Calculated properties

compound  symmetry  expt.  method  ΔHf [eV/atom]
Sc2CI  #194  -  r2SCAN meta-GGA  -0.90
SnBaNa2S4  #122  -  r2SCAN meta-GGA  -1.41
ordered In0.25Al0.75As  #215  -  r2SCAN+rVV10  -0.54
HgK2Te2  #72  -  r2SCAN+rVV10  -0.88
NaTl  Fd-3m  formation enthalpy -37.6 kJ/mol (B32)  r2SCAN meta-GGA  -0.17
SnTi  #191  -  r2SCAN meta-GGA  -0.29
TlBa3N  #62  -  r2SCAN meta-GGA  -0.53
Na2LiAuTe2  P-6m2  -  r2SCAN+rVV10  -0.83
BeAg2SiTe4  #82  -  r2SCAN meta-GGA  -0.20
Bi2Ca2Ba  #36  -  r2SCAN+rVV10  -1.12
Cu4KSe3  #123  -  r2SCAN meta-GGA  -0.45
ZnBePt  #216  -  r2SCAN meta-GGA  -0.26
ScNi2  Fd-3m  formation enthalpy -129 kJ/mol (powder, direct synthesis calorimetry)  DFT (PBE)  -0.53
Ca2Cs3Br7  #139  -  r2SCAN+rVV10  -2.22
HgCd2  I4/mmm  -  r2SCAN+rVV10  -0.01
InPbI3  #63  -  BEEF-vdW  -0.64